Calculations on GaAlLi$_{2}$O$_{4}$ [C222$_{1}$, #20] with MACE-MPA-0 (machine-learned potential) yield a bulk elastic modulus of 89 GPa.

With PBE, we obtain for 3C-GaP a bulk elastic modulus of 77 GPa. As measured, GaP (F-43m) has a bulk modulus of 89.3 GPa.

With PET-OMAD-S (machine-learned potential), we obtain for Mg2SnSiN4 [I-4] a bulk elastic modulus of 147 GPa.

Calculations on γ′-Ni$_{3}$Al with PBE yield a bulk elastic modulus of 180 GPa. In experiments on it, the bulk modulus is 171 GPa.

With PET-MAD-S 1.6 (machine-learned potential), we obtain for Al$_{2}$Ga$_{2}$As$_{3}$Sb [R3m, #160] a bulk elastic modulus of 62 GPa.

With PET-MAD-S 1.6 (machine-learned potential), we obtain for PdAgLiH$_{2}$ [Cmcm, #63] a bulk elastic modulus of 64 GPa.

With PET-OMAD-S (machine-learned potential), we obtain for PtIrSi$_{2}$ [Pmc2$_{1}$, #26] a bulk elastic modulus of 202 GPa.

With PET-OMAD-S (machine-learned potential), we obtain for GePbSi$_{2}$C$_{3}$Sn [Cm, #8] a bulk elastic modulus of 122 GPa.

Calculations on Cu2NiSn [Cmcm] with MACE-MPA-0 (machine-learned potential) yield a bulk elastic modulus of 123 GPa.

Calculations on CdCa$_{2}$C$_{3}$N$_{6}$ [C2/m, #12] with MACE-MPA-0 (machine-learned potential) yield a bulk elastic modulus of 75 GPa.

With MACE-MPA-0 (machine-learned potential), we obtain for CdCuGeO4 [Pmc21] a bulk elastic modulus of 106 GPa.

With MACE-MPA-0 (machine-learned potential), we obtain for Cd4Te3Se [P-43m] a bulk elastic modulus of 34 GPa.

With MACE-MPA-0 (machine-learned potential), we obtain for Pd$_{3}$Ni$_{2}$Co$_{2}$Fe [Pm, #6] a bulk elastic modulus of 175 GPa.

Calculations on HgCd$_{4}$S$_{5}$ [R3m, #160] with MACE-MPA-0 (machine-learned potential) yield a bulk elastic modulus of 51 GPa.

Calculations on TaSiC$_{2}$ [R3m, #160] with PET-MAD-S 1.6 (machine-learned potential) yield a bulk elastic modulus of 207 GPa.

Calculations on NiCo$_{2}$Ti$_{3}$SiGe$_{2}$ [Pm, #6] with SevenNet-0 (machine-learned potential) yield a bulk elastic modulus of 165 GPa.

Calculations on Sc$_{3}$Y$_{2}$N$_{5}$ [Immm, #71] with PBEsol yield a bulk elastic modulus of 191 GPa.

Calculations on Sn$_{3}$Si$_{2}$Ge$_{5}$ [R3m, #160] with PET-MAD-S 1.6 (machine-learned potential) yield a bulk elastic modulus of 57 GPa.

Calculations on TiRuRhAl [P4mm] with r²SCAN (remark: doubtful: differences from other cells or methods may come from unequal k-meshes, smearings or other settings) yield a bulk elastic modulus of 220 GPa.

With PBEsol, we obtain for Lu$_{2}$LaCs$_{3}$S$_{6}$ [C2/m, #12] a bulk elastic modulus of 45 GPa.

Calculations on Cu$_{5}$Ni$_{2}$ [R$\bar{3}$m, #166] with EAM (force field) yield a bulk elastic modulus of 148 GPa.

With Stillinger-Weber (force field), we obtain for Zn2STe [P3m1] a bulk elastic modulus of 95 GPa.

With PET-OMAD-S (machine-learned potential), we obtain for GeCSi4 [C2221] a bulk elastic modulus of 111 GPa.

With MACE-MPA-0+D3(BJ) (machine-learned potential), we obtain for AlGa$_{5}$SbAs$_{5}$ [P2, #3] a bulk elastic modulus of 69 GPa.